brannerite-type CdV2O6 (C2/m) / r²SCAN / mean atomic volume: 11.9 Å³/atom [observed: volume = 12.01 Å³/atom (diffraction)]
Pt₅PbSi (P4/mmm) / r²SCAN / mean atomic volume: 16.4 Å³/atom
BaAuPb₃ (C2/m) / r²SCAN / mean atomic volume: 32.1 Å³/atom
Zr₃Pt₃Sb₄ (I4̄3d) / r²SCAN / mean atomic volume: 21.1 Å³/atom
Th4MoReC4 (Cm) / r²SCAN / mean atomic volume: 18.6 Å³/atom
CaAg₂Ge₂ (I4/mmm) / r²SCAN / mean atomic volume: 20.4 Å³/atom [observed: volume = 20.49 Å³/atom (diffraction)]
FrHBr₂ (C2/m) / r²SCAN / mean atomic volume: 34.1 Å³/atom
mixed-valence perovskite CsAuBr₃ / PBE0 / mean atomic volume: 37.1 Å³/atom
Hf₂Pd (I4/mmm) / r²SCAN+rVV10 / mean atomic volume: 19.0 Å³/atom [observed: volume = 19.48 Å³/atom (diffraction)]
KBa2Ge2Cl (Cmmm) / r²SCAN / mean atomic volume: 34.5 Å³/atom
TlMoO₂F₃ (P2₁) / r²SCAN / mean atomic volume: 16.2 Å³/atom
NaCuGe4Te5 (I-4) / r²SCAN / mean atomic volume: 26.8 Å³/atom